Computed values

Within DFT (PBEsol), AlO₆RuSr₂ in Fm3̄m ((001) in-plane biaxial strain of +1.5%) (remark: not the ground state) is found to have a lowest optical phonon at the zone centre (negative if imaginary) of -51.74 cm⁻¹.
CsF₆KZr in P312 ((101̄0) in-plane biaxial strain of -4.5%) was studied in PET-MAD-S 1.6 (machine-learned potential), where its energy relative to the unstrained cell equals 5.095 meV/atom and its mean in-plane stress, positive in tension equals -0.818 GPa.
Ta₂W₅ in I4/mmm was studied in HSE06 hybrid DFT (remark: without LO-TO splitting), where its top optical phonon equals 222 cm⁻¹.
Within SCAN, Ca122 in P3̄m1 (remark: not the ground state; doubtful: it includes the strain energy of another functional's geometry) is found to have an energy of formation of -0.53 eV per atom.
CrVO4-type aluminum phosphate was studied in PET-OMAD-S (machine-learned potential), where its volume equals 9.7 Å³ per atom. When AlPO4 (P3121) is measured, the volume is 12.89 Å³/atom (diffraction).
Nb4B2SnP in P-6m2 was studied in DFT (PBEsol) (remark: without LO-TO splitting), where its top optical phonon equals 634 cm⁻¹.
Within r2SCAN meta-GGA, PbTiO3 in R3m is found to have a lowest optical phonon at the zone centre (negative if imaginary) of 58.21 cm⁻¹, a mean electronic relative permittivity of 6.626, a long-wavelength refractive index (mean over directions) of 2.574 and a birefringence (extraordinary less ordinary index) of -0.169. When PbTiO3 (P4mm) is measured, the electronic permittivity is 7 (300 K). When PbTiO3 (tetragonal, P4mm) is measured, the refractive index is 2.75 (at 589 nm).
Ba2CdF6 in P-3m1 was studied in r2SCAN+D4, where its static permittivity equals 26.2.
Within DFT (PBEsol), hexagonal diamond Sn in P63/mmc (-1.5% biaxial strain in the (0001) plane) is found to have a volume of 33.9 Å³ per atom. Experiment gives unstrained Sn (I41/amd) a volume of 27.06 Å³/atom (298 K, diffraction).
Al₃NbRh₂ in P4/mmm ((001) in-plane biaxial strain of -2%) was studied in r2SCAN+rVV10, where its calculated band gap equals 0.00 eV.
AlBeGaSe₄ in I4̄ ((001) biaxial strain, ε_∥ = +1.6%, ε_⊥ = 0) was studied in B3LYP+SOC, where its lowest optical phonon at the zone centre (negative if imaginary) equals 97.51 cm⁻¹.
Within DFT (PBEsol), MgSSe₄Zn₄ in R3m (remark: doubtful) is found to have a mean lattice thermal conductivity at 300 K of 10.77 W/(m K), a lattice thermal conductivity across the c axis at 300 K of 11.79 W/(m K), a lattice thermal conductivity along the c axis at 300 K of 8.731 W/(m K) and a mean lattice thermal conductivity at 300 K with a single isotope of each element of 11.21 W/(m K).
Within PET-OMat-S (machine-learned potential), Ca₂CuGe₂Ni in P4̄m2 is found to have a shear modulus (Hill average) of 31.04 GPa, a Young's modulus (Hill average) of 79.07 GPa, an elastic constant C11 of 115.9 GPa, an elastic constant C12 of 18.68 GPa, an elastic constant C13 of 44.70 GPa and an elastic constant C33 of 77.00 GPa.
Within DFT (PBEsol), AlGa₂In₂Sb₅ in R3m (remark: without LO-TO splitting) is found to have a top optical phonon of 311 cm⁻¹.
Within DFT (PBEsol), CsIn₂NaO₂ in Cm is found to have a hole mass (harmonic mean over directions) of 2.785 m_e, a shear modulus (Hill average) of 11.69 GPa, a Young's modulus (Hill average) of 29.62 GPa, a Poisson's ratio (Hill average) of 0.267 and a longitudinal speed of sound in a polycrystal of 2.783 km/s.
HfNbO4 in I-4m2 (at 8 GPa) was studied in SCAN, where its volume equals 13.1 Å³ per atom.